At the DFT (PBEsol) level, Ta₂Ti [Cmcm] (remark: without LO-TO splitting) shows a highest optical phonon frequency at Γ of 216 cm-1.

According to DFT (LDA), In2AlN3 [P3m1] has an average volume per atom of 13.5 Å³ per atom.

According to GLLB-SC, stishovite (silica) [P4₂/mnm] (uniaxial [110] strain of -2.4%) has a reciprocal of the direction-averaged inverse hole effective mass of 1.565 m_e.

At the GW (G0W0@PBE) level, zinc-blende ZnSe [F4̄3m] (+2% [001] uniaxial strain, lateral dimensions fixed) shows a theoretical min. direct gap of 2.236 eV. When unstrained ZnSe (F-43m) is measured, the band gap is 2.7 eV (bulk).

According to DFT (PBEsol), CdZn2O3 [I4/mmm] has a crystal density of 7.318 g/cm3, an average nearest-neighbor distance ⟨d_NN⟩ of 2.104 Å, a length of lattice vector a of 3.169 Å, a lattice parameter c of 13.16 Å and an average of the 6 shortest interatomic distances from the Cd site of 2.261 Å.

At the PBE+SOC level, AgMo₃ [Pm3̄m] shows a mean density of states in a window of roughly ±0.2 eV centred on E_F of 0.615 states/eV per atom and a mean Fermi speed of 6.289 10⁵ m/s.

According to DFT (PBE), AlIn₃P₄ [P4̄m2] has an average volume per atom of 24.8 Å³ per atom.

At the rev-vdW-DF2 level, bcc tantalum shows an average volume per atom of 18.0 Å³ per atom. In the lab, Ta (Im-3m) shows a volume of 18.01 Å³/atom (diffraction).

At the DFT (PBEsol) level, Au₂Sc [I4/mmm] shows an average volume per atom of 17.8 Å³ per atom.

At the DFT (PBE) level, CdIrSi3 [I4mm] shows an average volume per atom of 16.8 Å³ per atom.

At the DFT (PBEsol) level, TaHf₂C₂N [P3̄m1] shows a heat of formation of -1.25 eV atom⁻¹.

According to DFT (r2SCAN), NaNGeO [R3m] (remark: doubtful) has a theoretical band gap of 0.85 eV.

According to PET-OMAD-S+D3(BJ) (machine-learned potential), Be₂C (beryllium carbide) [Fm3̄m] (uniaxial [111] strain of +1.6%) has an average volume per atom of 6.6 Å³ per atom. As measured, unstrained Be2C (Fm-3m) has a volume of 6.77 Å³/atom (diffraction).

According to DFT (PBEsol), wurtzite aluminum nitride (uniaxial [11̄00] strain of +3%) (remark: without LO-TO splitting) has a highest optical phonon frequency at Γ of 707 cm-1. When AlN (F-43m) is measured, the highest zone-centre phonon is 646 cm⁻¹ (film, infrared spectroscopic ellipsometry).

According to DFT (r2SCAN), IrMo [P3̄m1] has a product of resistivity and electron mean free path in the ab plane of 5.985 10⁻¹⁶ Ω m² and a ρ × λ parallel to the c axis of 11.39 10⁻¹⁶ Ω m².

According to PET-OMAD-S (machine-learned potential), AlGa₃P₄ [P3m1] has a Hill-averaged shear modulus G_H of 43.44 GPa, a Young's modulus (Voigt–Reuss–Hill average) of 110.0 GPa, an elastic constant C11 of 141.2 GPa, an elastic constant C12 of 54.61 GPa, an elastic constant C13 of 36.90 GPa and an elastic constant C33 of 165.1 GPa.